orpiment (As2S3), Sb_{S} center (site 1 of 3), 1 out of 24 by DD-RSH-CAM (remark: doubtful) -> calculated largest E_g near the Fermi energy 1.354 eV [measured: undoped As2S3 (monoclinic, P21/c): band gap = 2.5 eV]
RbLiSiF6 [P312] by LDA -> calculated largest E_g near the Fermi energy 6.832 eV, calculated HOMO-LUMO energy gap ΔE_HL 6.832 eV
chalcopyrite CuGaSe2 [I-42d], Ta substituting for Cu, 1 in 8 by r²SCAN -> calculated largest E_g near the Fermi energy 0.396 eV, calculated HOMO-LUMO energy gap ΔE_HL 0.000 eV [measured: undoped CuGaSe2 (chalcopyrite, I-42d): band gap = 1.7 eV (direct)]
Hg2SiS4 [I-4] by LDA -> calculated largest E_g near the Fermi energy 1.099 eV, calculated HOMO-LUMO energy gap ΔE_HL 1.099 eV
SrPt4P6 [C2/c, No. 15], Si_{P} center (site 3 of 3), 1 out of 24 by HSE -> calculated largest E_g near the Fermi energy 0.591 eV, calculated HOMO-LUMO energy gap ΔE_HL 0.000 eV
Ge5Si [P-6m2, No. 187] by MS0 -> calculated largest E_g near the Fermi energy 0.469 eV, calculated HOMO-LUMO energy gap ΔE_HL 0.469 eV
YSc6InN8 [P4/mmm, No. 123] by mBJ -> calculated largest E_g near the Fermi energy 1.187 eV, calculated HOMO-LUMO energy gap ΔE_HL 1.187 eV
BaZrO3 [I4/mcm, No. 140] by CAM-B3LYP -> calculated largest E_g near the Fermi energy 7.928 eV, calculated HOMO-LUMO energy gap ΔE_HL 7.928 eV [measured: BaZrO3 (perovskite, Pm-3m): band gap = 5.0 eV (powder, optical spectroscopy)]
CaLa2O4 [Fd-3m, No. 227], Cl_{O} center, 1 out of 16 by HSE -> calculated largest E_g near the Fermi energy 4.046 eV, calculated HOMO-LUMO energy gap ΔE_HL 0.885 eV, total spin magnetic moment of the cell 1 μ_B, highest spin moment of any atom 0.084 μ_B
Ag2GeS3 [Cmc21, No. 36] by GGA-PBEsol -> calculated largest E_g near the Fermi energy 0.388 eV, calculated HOMO-LUMO energy gap ΔE_HL 0.388 eV [measured: band gap = 1.98 eV (optical absorption edge)]
InGa3PAs3 [Amm2, No. 38] by r2SCAN+D3(BJ)-ATM -> calculated largest E_g near the Fermi energy 0.563 eV, calculated HOMO-LUMO energy gap ΔE_HL 0.563 eV
Ag2ZnCl4 [I-4, No. 82] by B1WC -> calculated largest E_g near the Fermi energy 3.577 eV, calculated HOMO-LUMO energy gap ΔE_HL 3.577 eV
CaGa4O7 [C2/c, No. 15], Cu_{Ga} center (site 2 of 2), 1 out of 8 by DD-PBE0 -> calculated largest E_g near the Fermi energy 3.674 eV, calculated HOMO-LUMO energy gap ΔE_HL 3.674 eV, total spin magnetic moment of the cell 2 μ_B, highest spin moment of any atom 1.098 μ_B
AgBS2 [R3c, No. 161] by HSE -> calculated largest E_g near the Fermi energy 3.055 eV, calculated HOMO-LUMO energy gap ΔE_HL 3.055 eV
Ba2CuWO6 [I4/mmm, No. 139], O_{i}^{×} center, calculated in a cell of 30 atoms by r2SCAN+D3(BJ) -> calculated largest E_g near the Fermi energy 0.932 eV, calculated HOMO-LUMO energy gap ΔE_HL 0.000 eV
Cd3ZnSSe3 [Amm2], Sb substituting for Zn, 1 in 4 by HSE -> calculated largest E_g near the Fermi energy 1.315 eV, calculated HOMO-LUMO energy gap ΔE_HL 0.000 eV